According to r2SCAN+rVV10, Cs2SiSe3 [C2/m] has a formation energy of -1.19 eV/atom.

According to perturbation theory (r2SCAN), CdSe [#154] has an electronic permittivity, as AMSET was given it of 8.7.

According to DFT-r2SCAN, Zr₂NbC₃ [#164] has a bulk modulus of 258 GPa.

According to PBE0, MgO [#221] has a static dielectric constant of 91.4. Experiment gives MgO (phase not stated) a static permittivity of 10 (single crystal, 77 K).

At the strained cells' levels (r2SCAN, without spin-orbit coupling) level, BaCuScTe3 [Cmcm] shows an electrons' deformation potential of 1.2 eV.

According to r2SCAN+rVV10, CdCrO₄ [#63] has a density of 4.52 g/cm³, an energy above competing phases of -97 meV/atom and a cohesive energy of 4.46 eV/atom. As measured, it has a density of 4.5 g/cm³ (orthorhombic, 298 K).

According to Boltzmann equation in r2SCAN, MgHfO₃ [#161] has a share of the lattice thermal conductivity that is tunnelling between modes at 300 K by the Boltzmann equation in r2SCAN of 2.29 %, a ratio of the best direction's lattice thermal conductivity to the worst's at 300 K by the Boltzmann equation in r2SCAN of 1.19, a lattice thermal conductivity in r2SCAN at 300 K in the worst direction of 11.4 W/(m K), a mean width of the phonons, as a share of their frequency, at 300 K by the Boltzmann equation in r2SCAN of 1.33 % and a mean lattice thermal conductivity at 300 K by the Boltzmann equation in r2SCAN of 12.08 W/(m K).

At the DFT-r2SCAN level, beta-V2N [P-31m] shows a mean ε2 of the transitions between bands from 800 to 2500 nm of 44.7, a mean absorption of a small sphere in water from 700 to 1350 nm of 3.8 μm² per μm³ and a mean absorption of a small sphere in water from 400 to 700 nm of 10.9 μm² per μm³.

At the DFT-r2SCAN level, the (103) surface plane of Y₃NiGa₁₀ [#47] (spin-restricted) shows a surface energy of 1.12 J/m2.

At the r2SCAN+rVV10 level, InGa7Sb8 [F-43m] shows a shear modulus of 32 GPa and a Young's modulus of 81 GPa.

At the an index that was given by hand level, TiFeAs [#189] (gap: HSE06, wavelength: 248, period: 100, width: 30, height: 150) (remark: with an index that was given by hand) shows a wire-grid extinction ratio at 248 nm of 28.6 dB, a wire-grid transmittance at 248 nm of 47 %, a film's refractive index n at 248 nm of 1.92 and a film's extinction coefficient k at 248 nm of 2.49.

At the DFT-r2SCAN level, the (130) surface of V3PN [Cmcm] shows a work function of 4.08 eV.

At the DFT-r2SCAN level, HP-Bi₂O₃ [#159] shows a volume of 16.1 Å³/atom. Experimentally, Bi2O3 (P-421c) has a volume of 16.88 Å³/atom (diffraction).

At the DFT-r2SCAN level, Sc₂GaGe [#38] shows a resistivity at 300 K of a square wire 8 nm wide in r2SCAN, with any correction for spin-orbit coupling of 20.7 μΩ cm, a Drude lifetime of the electrons at 300 K in r2SCAN, with any correction for spin-orbit coupling of 13.4 fs, a phonon-limited resistivity at 77 K by Ziman's formula of 3.45 μΩ cm, a plasma energy in r2SCAN, with any correction for spin-orbit coupling of 3.63 eV, a rise of the phonon-limited resistivity with temperature at 300 K in r2SCAN, with any correction for spin-orbit coupling of 0.375 % per K and a ratio of the highest to the lowest resistivity by direction in r2SCAN, with any correction for spin-orbit coupling of 4.66.

At the DFT-r2SCAN level, Ag₂HgSI₂ [#36] shows a volume of 31.8 Å³/atom. When it is measured, the volume is 30.60 Å³/atom (diffraction).

At the DFT-HSE06 level, Hf₃TiO₈ [#121] (remark: with a line 88% as strong at 60 cm⁻¹) shows a frequency of the strongest Raman line in HSE06 of 317 cm⁻¹.

According to DFT-r2SCAN, W2Si [I4/mcm] has a shear modulus of 145 GPa and a Young's modulus of 375 GPa.

According to r2SCAN+rVV10, the (101̄0) surface plane of In₃Sn₁₀Bi₃ [#189] (remark: perhaps lowered by a distortion) has a surface energy of 0.44 J/m2.

At the r2SCAN+rVV10 level, the (11-20) surface of Cd2TeSe [R3m] shows a surface energy of 0.38 J/m2.

According to DFT-r2SCAN, Nb3Te [Pm-3n] has a formation energy of -0.23 eV/atom.

According to DFT-r2SCAN, Sc₆AsS₃ [#11] has a density of 3.72 g/cm³, an energy above competing phases of 35 meV/atom, a cohesive energy of 5.16 eV/atom and a states at Fermi level of 0.57 per eV per atom.

According to r2SCAN+rVV10, SnSb₃ [#229] has a net magnetic moment of 0.00 μB/atom.

At the DFT-r2SCAN level, SrP₈ [#2] shows a volume of 21.5 Å³/atom.

According to DFT-PBEsol, PrRu₃B₂ [#191] has a phonon-limited resistivity at 300 K along the best direction of 21.99 μΩ cm, a ratio of the highest to the lowest resistivity by direction of 1.69, a phonon-limited resistivity at 77 K by Ziman's formula of 4.95 μΩ cm, a rise of the phonon-limited resistivity with temperature at 300 K of 0.374 % per K, a Drude lifetime of the electrons at 300 K of 7.9 fs and a plasma energy in PBEsol of 4.53 eV.